DFT-PBE gives a (10-10)-oriented surface of hexagonal AgNa2Sn [P6_3/mmc, no. 194] (8.4-Å-thick slab) a work function φ of 3.19 eV.
DFT-PBEsol predicts that the (10-10) surface of NiAs-type BiNi [P63/mmc] (14.2 Å film) has a work function φ of 4.22 eV.
vdW-DF gives the (11-20) surface of WC-type NbN [P-6m2] (10.4 Å film) a work function φ of 3.74 eV. In the lab, NbN (phase not stated) shows a work function of 3.92 eV.
rev-vdW-DF2 predicts that a 2D slab of rhombohedral C3Ge2 [R3m, no. 160] (2-layer-thick film) (remark: doubtful) has a work function φ of 4.80 eV.
DFT-PBE gives a thin film exposing the (001) face of Si2Ti (approx. thickness 7 Å, W instead of the outermost Si) a work function φ of 4.89 eV.
DFT-PBEsol gives Sb substituting for S in a sheet of HfS2 (4.17% Sb) (remark: doubtful) a work function φ of 5.80 eV.
r2SCAN+rVV10 predicts that a thin film exposing the (11-20) face of As (approx. thickness 10 Å, P instead of the outermost As) (remark: doubtful) has a work function φ of 5.15 eV.
RPBE gives a (110)-oriented surface of monoclinic Cr3Se4 (7.0-Å-thick slab) a work function φ of 4.78 eV.
DFT-PBEsol predicts that a (110)-oriented surface of B2 RuSc [Pm-3m, no. 221] (6.8-Å-thick slab) has a work function φ of 3.85 eV.
DFT (LDA) predicts that a (001)-oriented surface of monoclinic GeSi5W3 [C2, no. 5] (6.6-Å-thick slab) has a work function φ of 4.59 eV.
DFT (LDA) gives the (0001) surface of LiZn3 [P63/mmc] (6.6 Å film) a work function φ of 4.20 eV.
DFT (LDA) gives a (110)-oriented surface of tetragonal CoGa2Ru [P4/mmm, no. 123] (8.2-Å-thick slab) a work function φ of 5.10 eV.
DFT (LDA) predicts that a (11-20)-oriented surface of trigonal Al5Cu2Ni2Pt [P3m1, no. 156] (6.0-Å-thick slab) has a work function φ of 4.81 eV.
WC predicts that a (111)-oriented surface of cubic Al3Rh [Pm-3m, no. 221] (17.7-Å-thick slab) has a work function φ of 4.32 eV.
DFT-PBE gives a (101)-oriented surface of tetragonal As2Fe2K [I4/mmm, no. 139] (7.2-Å-thick slab) a work function φ of 3.91 eV.
DFT-r2SCAN gives a (11-20)-oriented surface of trigonal C2Si [P3m1, no. 156] (7.3-Å-thick slab) a work function φ of 4.85 eV.
BLYP predicts that a (100)-oriented surface of orthorhombic CuNi2Sn [Ama2, no. 40] (4.2-Å-thick slab) has a work function φ of 4.26 eV.
rev-vdW-DF2 gives a (110)-oriented surface of α-W (8.9-Å-thick slab) a work function φ of 5.09 eV. Experiment gives it a work function of 5.25 eV (bcc, single crystal, (110) face, field emission retarding potential).
DFT-PBEsol gives a 2D slab of SeTeZr (remark: doubtful) a work function φ of 5.01 eV.
DFT (LDA) predicts that a (100)-oriented surface of monoclinic Al3Cu3Ru4 [C2/m, no. 12] (21.8-Å-thick slab) has a work function φ of 4.10 eV.
r2SCAN+rVV10 gives the (100) surface of Y3Ru [Pnma] (10.8 Å film) a work function φ of 2.89 eV.
DFT (LDA) gives a 2D slab of rhombohedral graphite (C) (layer number N = 1) (remark: doubtful) a work function φ of 4.48 eV. Measurements on C (graphene, P63/mmc) find a work function of 4.34 eV (monolayer, film).
DFT-PBE gives iodine at the sulfur position (I_{S}) (site 1 of 3) in a sheet of S3Se3Sn2Ta (site fraction 1/9) (remark: doubtful) a work function φ of 5.27 eV.
DFT-r2SCAN predicts that Ge substituting for Ga in a sheet of InGaS2 (25% Ge) (remark: doubtful) has a work function φ of 4.84 eV.
MS2 gives a thin film exposing the (11-20) face of OTi (~8 Å thick) a work function φ of 3.96 eV.
rev-vdW-DF2 gives a 2D slab of hexagonal NbSeTe [P6_3mc, no. 186] (5-layer-thick film) (remark: doubtful) a work function φ of 5.42 eV.
DFT-PBEsol gives a (10-11)-oriented surface of hcp Cu [P6_3/mmc, no. 194] (5.9-Å-thick slab) a work function φ of 4.75 eV. As measured, Cu (Fm-3m) has a work function of 4.46 eV (mean of literature values, contact potential).
DFT-PBE gives a thin film exposing the (100) face of NbO4Ti (~10 Å thick ({110} of the parent tetragonal lattice)) a work function φ of 4.72 eV.
AM05 predicts that a thin film exposing the (110) face of Ca (~14 Å thick) has a work function φ of 2.74 eV.
r2SCAN+rVV10 predicts that a 2D slab of monoclinic ordered MoSe0.5Te1.5 [Pm, no. 6] (layer number N = 1) (remark: doubtful) has a work function φ of 4.95 eV.
DFT-PBE predicts that a 2D slab of tetragonal CuO2Sn [P4mm, no. 99] (4-layer-thick film) (remark: doubtful) has a work function φ of 5.07 eV.
DFT (LDA) predicts that a 2D slab of hexagonal IMoP [P6_3mc, no. 186] (layer number N = 1) (remark: doubtful) has a work function φ of 3.70 eV.